At the r2SCAN level, SrRhBr₆ (strontium rhodium bromide) (space group R-3m) shows a net spin moment of 0.13 μB/atom.
At the HSE06 level, UCu₂P₂ (uranium copper phosphide) (space group P-3m1) ((10-10) biaxial strain, ε = +1.5%) shows a computed bandgap of 0.00 eV.
At the r2SCAN level, L12 Pt3Sn (space group Pm-3m) (-1% uniaxial strain along [111]) shows a cell volume per atom of 16.3 Å³ per atom. Measurements on unstrained Pt3Sn (Pm-3m) find a volume of 16.00 Å³/atom (diffraction).
At the PBEsol level, intermetallic ZrNb₆Au (space group Amm2) shows a density of states within about 0.2 eV of the Fermi energy of 0.883 states/eV per atom.
At the r2SCAN level, ordered Bi₂Se₀.₅Te₂.₅ (space group Imm2) shows a computed bandgap of 0.00 eV.
According to PBEsol, CoNi3Cu4 (space group P-4m2) has a net spin moment of 0.34 μB/atom.
According to r2SCAN, intermetallic Mg₃VNi₄ (space group R-3m) (uniaxially strained by -0.8% along [11-20]) has a density of states within about 0.2 eV of the Fermi energy of 0.747 states/eV per atom, an energy relative to the unstrained structure of 0.392 meV atom⁻¹ and a uniaxial stress (tension positive) of -1.161 GPa.
According to PBEsol, MgAgAlSe₃ (magnesium silver aluminum selenide) (space group Cm) has a cell volume per atom of 24.8 Å³ per atom.
At the PBEsol level, a 2D form of ordered BiOCl₀.₅Br₀.₅ (remark: without LO-TO splitting) shows an ω_max(Γ) of 521 cm^-1.
According to PET-OMat-S (machine-learned potential), intermetallic MnGaAl₃ (space group Imma) has a cell volume per atom of 15.6 Å³ per atom.
According to EAM (force field), intermetallic Ti₂Ag₅ (space group I4/mmm) has a compression modulus of 98 GPa.
At the PET-OMat-S (machine-learned potential) level, intermetallic NdNi₄Cu (space group Cmmm) ((001) biaxial strain, ε = -0.75%) shows an energy relative to the unstrained structure of 1.191 meV atom⁻¹ and a mean in-plane stress σ∥ (positive = tensile) of -1.822 GPa.
According to PBEsol, cubic barium titanate (space group Pm-3m) ((001) biaxial strain, ε = -1.6%) has a cell volume per atom of 12.3 Å³ per atom. Experiment gives unstrained BaTiO3 (Pm-3m) a volume of 13.14 Å³/atom (298 K, diffraction).
At the rMS-RPBEl level, Au₄Sn₂BiSb (gold tin bismuth antimonide) (space group I-4m2) shows a density of states within about 0.2 eV of the Fermi energy of 0.407 states/eV per atom.
According to rev-vdW-DF2, Sb₃S₃O₂ (space group I4/mmm) ((001) biaxial strain, ε = -3%) (remark: doubtful: the gap is so narrow that the bands may be crossed or inverted) has a computed Eg (direct) of 0.063 eV.
According to PET-OMat-S (machine-learned potential), intermetallic FeCo₈ (space group I4/mmm) (uniaxially strained by +1.6% along [100]) has a cell volume per atom of 11.0 Å³ per atom.